* Mo4Ti3 in I4/mmm: r²SCAN volume 16 Å³/atom
* CaHfSiGeO7 in P1: vdW-DF2 CBM effective mass 0.51 m_0
* VWS3Se in P3m1, at 2 GPa: r2SCAN+D3(BJ) total magnetic moment per atom 0.2 μB per atom
* U3Si (triuranium silicide) in I4/mcm: r²SCAN volume 19 Å³/atom [expt.: volume = 19.77 Å³/atom (diffraction)]